Computed values

TaMo2CrN4 in P3m1 (at 9 GPa) was studied in DFT-PBEsol (remark: doubtful), where its V/N equals 9.4 Å^3/atom.

NaI in Cmmm was studied in HSE06@PBE, where its theoretical electronic band gap equals 3.31 eV. In the lab, NaI (Fm-3m) shows a band gap of 5.9 eV.

In2GaAsSb2 in P3m1 (at 3 GPa) was studied in DFT-PBE, where its V/N equals 30.2 Å^3/atom.

ZrSi in Cmmm was studied in DFT-PBEsol, where its density of states N(E) averaged over approximately EF ± 0.2 eV equals 0.468 states/eV per atom.

Ga3NPAs in P3m1 was studied in PET-MAD-S 1.6 (machine-learned potential), where its V/N equals 18.0 Å^3/atom.

CoNiGeSi in P21 was studied in PET-OMat-S (machine-learned potential), where its lowest ω_opt(Γ) (< 0 if imaginary) equals 128.5 cm^-1.

Li5InP in P4/mmm was studied in DFT-r2SCAN, where its density of states N(E) averaged over approximately EF ± 0.2 eV equals 0.441 states/eV per atom.

Within DFT-PBE, Ge6SSe2Te3 in C2 is found to have a cell length a of 7.103 Å, a lattice parameter b of 13.01 Å, a lattice parameter c of 7.117 Å, a crystallographic density Dx of 5.441 g/cc, an average nearest-neighbor distance of 2.668 Å and an angle between the a and c axes of the conventional cell of 110.6 deg.

Within DFT-r2SCAN, TaMoPt2 in Pmm2 is found to have a ΔHf of -0.53 eV atom⁻¹.

ordered Mg0.25Cd0.75Te in Cm (Cm chemical order, 46% hetero-pairs) was studied in DFT-PBEsol, where its ΔE vs. Pm order equals 0.112 meV atom⁻¹.

Within DFT-PBEsol, Cs2AgSbBr6 double perovskite (-3% equibiaxial strain in (001)) is found to have a theoretical electronic band gap of 0.39 eV. In the lab, unstrained Cs2AgSbBr6 (double perovskite, Fm-3m) shows a band gap of 1.64 eV (indirect).

RuFeGa2 in P4/mmm (at 6 GPa) was studied in DFT-r2SCAN, where its density of states N(E) averaged over approximately EF ± 0.2 eV equals 0.903 states/eV per atom, its avg. Fermi velocity vF equals 3.201 10⁵ m/s and its spin polarization near EF equals -66.52 %.

Sn2Si2CGe3 in Amm2 was studied in DFT-PBE, where its V/N equals 22.3 Å^3/atom.

Within GW (G0W0@PBE), CaF2 in Fm-3m ((111) plane strained biaxially by +1%, remaining dimensions unchanged) is found to have a theoretical electronic band gap of 10.81 eV. Experiment gives unstrained CaF2 (Fm-3m) a band gap of 12.2 eV.

Within DFT-PBEsol, LaBiIn2O6 in P-3m1 (-0.8% equibiaxial strain in (0001)) is found to have a reciprocal of the direction-averaged inverse hole effective mass of 1.920 mₑ, a strain energy per atom of 1.199 meV atom⁻¹ and a ⟨σ∥⟩ (tension positive) of -1.506 GPa.

Within DFT-PBE, rock-salt ScN in Fm-3m is found to have a V/N of 11.5 Å^3/atom. Experiment gives it a volume of 10.94 Å³/atom (diffraction).

Au2ZnSnTe4 in I-42m (shear strain of +2.25% between the [110] and [001] directions) was studied in DFT-PBEsol, where its average nearest-neighbor distance equals 2.684 Å, its distance from tellurium to the closest atom in its first coordination shell equals 2.646 Å and its largest Te–ligand distance in the first coordination shell equals 2.851 Å.

Na2NiTiO4 in P2/m (+1.5% equibiaxial strain in (100)) was studied in RPBE+U, where its maximum local spin moment equals 1.796 μB.

B-Ta2O5 (at 2 GPa) was studied in DFT-PBEsol, where its conduction-band effective mass equals 1.63 mₑ.

Zr2TaCo2Si3 in Cmc21 (+0.8% equibiaxial strain in (001)) was studied in PW91, where its density of states N(E) averaged over approximately EF ± 0.4 eV equals 0.651 states/eV per atom.

MgCdO2 in P3m1 was studied in MACE-MPA-0 (machine-learned potential), where its ΔHf equals -1.91 eV atom⁻¹.

Within PET-MAD-S 1.6 (machine-learned potential), Sc2Zn2CP2 in P-6m2 (-2.4% biaxial strain in the (0001) plane) is found to have a strain energy per atom of 14.20 meV atom⁻¹ and a ⟨σ∥⟩ (tension positive) of -5.880 GPa.

Within DFT (LDA), Al5P3As2 in I-4m2 (on the lattice of Ga5P3As2) is found to have a theoretical electronic band gap of 1.37 eV.

Within r2SCAN+rVV10, WMoS4 in P-6m2 (remark: doubtful: it includes the strain energy of another functional's geometry) is found to have a ΔHf of -1.01 eV atom⁻¹.